| compound | space group | theory | calculated bandgap [eV] | experimental value |
|---|---|---|---|---|
| SnNb2SeS4 | P21/c | r2SCAN+rVV10 | 0.00 | - |
| Zr2MnZn | Fm-3m | DFT-r2SCAN | 0.00 | - |
| MgAl2GeAs4 | I-42m | HSE06 with spin-orbit coupling | 1.74 | - |
| tetragonal thallium indium diselenide | - | DD-r2SCANH with spin-orbit coupling | 1.21 | band gap 1.18 eV (300 K, optical absorption edge) |
| MgSnS2 | Cmc21 | HSE06+D3 | 2.17 | - |
| AgMgAlTe3 | C2221 | DFT-HSE06 | 2.42 | - |
| YCuMg3S5 | P3m1 | DFT-HSE06 | 1.07 | - |
| Ca3TeSe2 | P-3m1 | DFT-HSE06 | 2.29 | - |
| Cu15BeB16PSe31 | P1 | r2SCANh | 1.97 | - |
| Ca15BeZrO3(SeO3)15 | P1 | r2SCANh | 4.98 | - |
| K2Sn3O7 | P-1 | DFT-HSE06 | 4.10 | - |
| NaTaSe2 | P-6m2 | G0W0 with spin-orbit coupling | 0.77 | - |
| CuIn3Se5 | P21 | DFT-HSE06 | 1.05 | CuIn3Se5 (phase not stated): band gap 1.21 eV (298 K) |
| Na3TaO4 | I-43m | DFT-HSE06 | 6.36 | - |
| LiIn2AsTe2 | P-4m2 | DFT-HSE06 | 1.30 | - |
| CsYScThTe2 | P4mm | DFT-r2SCAN | 0.00 | - |